Computed values

According to DFT-PBEsol, TiV2NbO8 (P2/m, #10) (P = 2.5 GPa) has a volume of 10.4 A^3/atom.
At the DFT-r2SCAN level, MoNi3 (Pm-3n, #223) shows a volume of 11.8 A^3/atom. In the lab, MoNi3 (Pmmn) shows a volume of 11.90 Å³/atom (diffraction).
At the DFT-r2SCAN level, KLi2IrH6 (P-3m1, #164) shows a volume of 13.5 A^3/atom.
At the DFT-PBEsol level, LaAu4Pb3 (P4/mmm, #123) shows a volume of 24.8 A^3/atom.